LDA gives wurtzite ZnO (P63mc) an electron effective mass of 0.15 m_e. In the lab, it shows an electron mass of 0.24 m_e (298 K).

PBEsol predicts that tetragonal Pb2BiVO6 (P4/mmm) (remark: not the ground state) has a V/N of 14.0 Å^3/atom. In experiments on Pb2BiVO6 (Pc), the volume is 16.36 Å³/atom (diffraction).

SevenNet-0 (machine-learned potential) predicts that monoclinic ordered Si0.5Ge0.125Sn0.375 (Cm) (-1.5% biaxial strain in the (001) plane) (remark: doubtful: it relaxed to a cell whose proportions differ from the given one's by over 8%) has a V/N of 25.3 Å^3/atom.

PBEsol gives cubic CaTi2GeO6 (Fm-3m) (remark: without LO-TO splitting) a highest phonon wavenumber at q = 0 (without LO–TO splitting) of 884 cm^-1.